Computed values

* MnPd4Pt in C2/m, #12, (001) plane strained biaxially by +3%, remaining dimensions unchanged: PBEsol calculated band gap 0.00 eV
* Cd2Mg4Se3Te3 in P3m1: r2SCAN lowest q = 0 optical phonon frequency ν_opt (minus sign if imaginary) 21.09 cm^-1
* α′-Ag3In: vdW-DF3-opt2 (remark: without LO-TO splitting) maximum zone-center phonon frequency (no LO-TO splitting) 151 cm^-1
* CuAlSiO4 in I-4, #82: PBEsol E_form -2.33 eV atom⁻¹
* sodium octafluorotantalate in C2/c, #15: GW (G₀W₀@PBE) calculated direct gap E_g,dir 9.251 eV
* C18H10Cl2O2S2 in P-1, +1.5% uniaxial strain along [100]: HSE06+D3 calculated direct gap E_g,dir 2.107 eV, strain energy per atom -0.024 meV atom⁻¹, σ_uniaxial (tensile > 0) 0.091 GPa [experiment: unstrained C18H10Cl2O2S2 (P-1): optical gap 2.08 eV (295 K, optical spectroscopy)]
* Ni3Sn-type Ti3In, under biaxial strain of +1% in the (0001) plane: HSE06 density of states within about 0.2 eV of the Fermi energy 0.444 states/eV per atom
* NaFeAlH6 in P312, #149, (0001) plane strained biaxially by +1.5%, remaining dimensions unchanged: r2SCAN (remark: doubtful) hole conductivity effective mass (directional harmonic mean) 6.587 m_0